First-principles data

* inverse Heusler CoFe2Si: r2SCAN meta-GGA total magnetic moment per atom 1.31 μB/atom [experiment: saturation moment per atom = 1.248 μB (inverse Heusler Xa (Hg2CuTi type))]
* BaCaSiO4 [P212121]: r2SCAN meta-GGA total magnetic moment per atom 0.00 μB/atom
* Mo2ZnLi2O8 [P1]: r²SCAN+U total magnetic moment per atom 0.00 μB/atom
* germanium disulfide [I-42d]: r2SCAN meta-GGA total magnetic moment per atom 0.00 μB/atom
* CrB-type IrTh: r2SCAN meta-GGA total magnetic moment per atom 0.00 μB/atom
* Ca2Cu6Pt7AuO24 [P-1]: HSE06 hybrid DFT total magnetic moment per atom 0.00 μB/atom
* K24Mg3AlI32 [R3m]: r²SCAN+rVV10 total magnetic moment per atom 0.00 μB/atom
* Al2InZnAsSe4 [C2]: r²SCAN+rVV10 total magnetic moment per atom 0.00 μB/atom